GFN1-xTB (tight binding) run on Cu (space group Fm-3m) finished: G_VRH = 18.26 GPa, modulus of elasticity (Hill average) = 50.51 GPa, second-order elastic constant C11 = 86.93 GPa, second-order elastic constant C12 = 64.78 GPa, second-order elastic constant C44 = 25.51 GPa, polycrystalline Poisson's ratio ν (Hill average) = 0.383; vs experimental value: shear modulus = 46 GPa (298 K, annealed), Young's modulus = 125 GPa (annealed), C11 = 169.1 GPa (295 K, reviewed average of published adiabatic measurements), C12 = 121.4 GPa (fcc), C44 = 75.4 GPa (at room temperature, by averaging published measurements, on single crystals), Poisson's ratio = 0.34 (isotropic)
MACE-MPA-0 (machine-learned potential) run on Hg2MgS5Zn2 (space group Imm2) finished: G_VRH = 21.32 GPa, modulus of elasticity (Hill average) = 56.90 GPa, polycrystalline Poisson's ratio ν (Hill average) = 0.334, isotropic aggregate V_P = 4.099 km s⁻¹, speed of sound (shear waves, polycrystal) = 2.045 km s⁻¹, Debye temperature from elastic wave velocities = 239.0 K
MACE-MPA-0 (machine-learned potential) run on Al3InO6 (space group R3) finished: G_VRH = 109.0 GPa, modulus of elasticity (Hill average) = 277.2 GPa, second-order elastic constant C11 = 382.7 GPa, second-order elastic constant C12 = 153.4 GPa, second-order elastic constant C13 = 105.3 GPa, second-order elastic constant C33 = 338.7 GPa
SevenNet-l3i5 (machine-learned potential) run on Ba2O6RuTi (space group P4/mmm) finished: G_VRH = 82.24 GPa, modulus of elasticity (Hill average) = 209.9 GPa, second-order elastic constant C11 = 252.4 GPa, second-order elastic constant C12 = 114.5 GPa, second-order elastic constant C13 = 103.4 GPa, second-order elastic constant C33 = 259.0 GPa
MACE-MPA-0 (machine-learned potential) run on CuAu-ordered InGaP2 (space group P-4m2) finished: G_VRH = 36.21 GPa, modulus of elasticity (Hill average) = 93.48 GPa, second-order elastic constant C11 = 126.9 GPa, second-order elastic constant C12 = 38.44 GPa, second-order elastic constant C13 = 57.81 GPa, second-order elastic constant C33 = 108.5 GPa
PET-OMat-S (machine-learned potential) run on Al2CTe (space group R3m) finished: G_VRH = 34.25 GPa, modulus of elasticity (Hill average) = 86.05 GPa, second-order elastic constant C11 = 144.8 GPa, second-order elastic constant C12 = 30.20 GPa, second-order elastic constant C13 = 25.34 GPa, second-order elastic constant C33 = 91.15 GPa
EAM (force field) run on Co2PdPt (space group Pmmm) finished: G_VRH = 66.18 GPa, modulus of elasticity (Hill average) = 180.6 GPa, polycrystalline Poisson's ratio ν (Hill average) = 0.365, isotropic aggregate V_P = 4.809 km s⁻¹, speed of sound (shear waves, polycrystal) = 2.220 km s⁻¹, Debye temperature from elastic wave velocities = 316.9 K
DFT (PBEsol) run on AlLaO6PbTi (space group F-43m) finished: G_VRH = 110.6 GPa, modulus of elasticity (Hill average) = 279.4 GPa, second-order elastic constant C11 = 320.0 GPa, second-order elastic constant C12 = 135.6 GPa, second-order elastic constant C44 = 124.9 GPa
PET-MAD-S 1.6 (machine-learned potential) run on InSr2VO6 (space group P4/mmm) finished: G_VRH = 86.57 GPa, modulus of elasticity (Hill average) = 218.1 GPa, second-order elastic constant C11 = 291.1 GPa, second-order elastic constant C12 = 93.17 GPa, second-order elastic constant C13 = 77.52 GPa, second-order elastic constant C33 = 284.3 GPa
MACE-MPA-0 (machine-learned potential) run on Cu2InO4Sc (space group P-3m1) finished: G_VRH = 36.16 GPa, modulus of elasticity (Hill average) = 98.80 GPa, second-order elastic constant C11 = 175.5 GPa, second-order elastic constant C12 = 71.14 GPa, second-order elastic constant C13 = 86.01 GPa, second-order elastic constant C33 = 316.2 GPa
PET-OMat-S (machine-learned potential) run on Al2NiTa (space group I4/mmm) finished: G_VRH = 27.41 GPa, modulus of elasticity (Hill average) = 77.15 GPa, second-order elastic constant C11 = 165.2 GPa, second-order elastic constant C12 = 122.1 GPa, second-order elastic constant C13 = 131.4 GPa, second-order elastic constant C33 = 151.9 GPa
revPBE+D3(BJ) run on wurtzite AlP (space group P63mc) finished: G_VRH = 44.62 GPa, modulus of elasticity (Hill average) = 115.2 GPa, second-order elastic constant C11 = 157.8 GPa, second-order elastic constant C12 = 66.17 GPa, second-order elastic constant C13 = 48.84 GPa
PET-OMat-S (machine-learned potential) run on As2ScV (space group R-3m) finished: G_VRH = 43.78 GPa, modulus of elasticity (Hill average) = 113.2 GPa, second-order elastic constant C11 = 141.7 GPa, second-order elastic constant C12 = 55.65 GPa, second-order elastic constant C13 = 72.45 GPa, second-order elastic constant C33 = 137.8 GPa
PBE+rVV10L run on Sc3GaC (space group Pm-3m) finished: G_VRH = 88.03 GPa, modulus of elasticity (Hill average) = 205.7 GPa, second-order elastic constant C11 = 237.9 GPa, second-order elastic constant C12 = 36.12 GPa, second-order elastic constant C44 = 80.36 GPa, polycrystalline Poisson's ratio ν (Hill average) = 0.168
SevenNet-l3i5 (machine-learned potential) run on As2Nb3P2Ta (space group Pmm2) finished: G_VRH = 83.84 GPa, modulus of elasticity (Hill average) = 218.5 GPa, polycrystalline Poisson's ratio ν (Hill average) = 0.303, isotropic aggregate V_P = 6.024 km s⁻¹, speed of sound (shear waves, polycrystal) = 3.202 km s⁻¹, Debye temperature from elastic wave velocities = 413.9 K
MACE-MPA-0 (machine-learned potential) run on Cu2HgNi (space group P4/mmm) finished: G_VRH = 46.75 GPa, modulus of elasticity (Hill average) = 124.6 GPa, second-order elastic constant C11 = 157.3 GPa, second-order elastic constant C12 = 114.1 GPa, second-order elastic constant C13 = 103.7 GPa, second-order elastic constant C33 = 161.8 GPa